When RuO(SO₄) [C2/c] is calculated with a test of r2SCAN's magnetic order (no splitting calculated), the mean altermagnetic spin-splitting energy calculated with the HSE06 hybrid functional is 0.000 eV. When cesium tetrachloropalladate(II) [P4/mmm] is calculated with r2SCAN+rVV10, the computed minimum direct energy gap is 1.97 eV. We ran r²SCAN on Mn₂CoAs₂ [P2₁/m] and found that its ΔH_f is -0.3 eV per atom. When CrIr [P6₃/mmc] is calculated with r²SCAN, the cell volume per atom is 14 A^3/atom. When Cs₂KSb [F-43m] is calculated with r2SCAN+rVV10, the ΔH_f is -0.6 eV per atom. We ran r²SCAN on OsAsTe [P2₁/c] and found that its ΔH_f is -0.1 eV per atom. When Ca₃SiH₂ [Pnma] is calculated with an optimally tuned hybrid (PBE-based), the computed difference between the minimum direct gap and the fundamental gap with the optimally tuned hybrid functional is 0.00 eV, the optimally tuned α_SR is 16.1 % and the ⟨r²⟩ − ⟨r⟩² of the Wannier function used for tuning is 5.64 Å². We ran r2SCAN+rVV10 on Rb3FeO3 [C2/m] and found that its computed energy band gap is 2.1 eV. When CoCr2Se4 [C2/m] is calculated with HSE06, the computed energy band gap is 1.3 eV. We ran r2SCANh on LiZnAl₃P₄ [P-42m] and found that its cell volume per atom is 19 A^3/atom. When lithium fluorosulfonate [P1] is calculated with r²SCAN, the net spin moment is 0.0 μB per atom. We ran r2SCAN+U on calcium metaborate [P2₁] (spin-restricted) and found that its computed energy band gap is 7.1 eV. We ran r2SCAN+rVV10 on paraelectric antimony sulfide iodide [Pnma] and found that its interchain binding energy is 276 meV/Å and its interchain binding energy without dispersion correction is 117 meV/Å. We ran r2SCAN+rVV10 on AlP3O9 [P43212] (no spin) and found that its cell volume per atom is 16 A^3/atom. In the lab, AlP3O9 (P21/c) shows a volume of 13.98 Å³/atom (296 K, diffraction). We ran PBEsol+U+V on Li₃Co₂(PO₄)(P₂O₇) [P1] (element: Co) and found that its average linear-response Hubbard U is 7.92 eV, its average intersite interaction V with the ligands from linear-response theory is 1.20 eV and its d-state share of the valence band edge calculated with PBEsol+U+V is 5 %. We ran PBE on Hf₇B₄N₅ [R-3m] and found that its ΔH_f is -1.4 eV per atom. We ran r2SCAN+U fit to orders on cubic perovskite TlNiF₃ (transition: Néel) and found that its Curie-Weiss temperature from energy mapping is -241 K, its magnon bandwidth W from a fit to the energies of magnetic configurations is 57 meV and its magnon velocity from energy mapping is 20.6 km/s. When CuCd(OH)₄ [P2₁] is calculated with r2SCAN+D4, the ΔH_f is -1.0 eV per atom. We ran r²SCAN on Sr2ScOsO6 [Fm-3m] and found that its cell volume per atom is 13 A^3/atom. We ran HSE06 on SrThSnTe₄ [I2₁2₁2₁] and found that its computed energy band gap is 1.7 eV. When K₂UTcO₆ [P4/mbm] is calculated with r²SCAN, the largest local moment is 1.33 Bohr magnetons, the J_s is 0.03 T, the abs(P(E_F)) is 75 % and the energy change from FM to the most stable non-FM ordering is -296 meV per magnetic atom. We ran r2SCAN+U on Sr₄Co₂O₇ [C2/m] and found that its ΔH_f is -2.4 eV per atom. We ran r2SCAN+U on KMn(SeO₃)₂ [P-1] and found that its density is 3.69 g/cc. We ran r2SCAN+U on Mn₃O₂F₂ [I4₁md] and found that its density is 4.24 g/cc and its energy above the convex hull of competing phases is 57 meV atom⁻¹.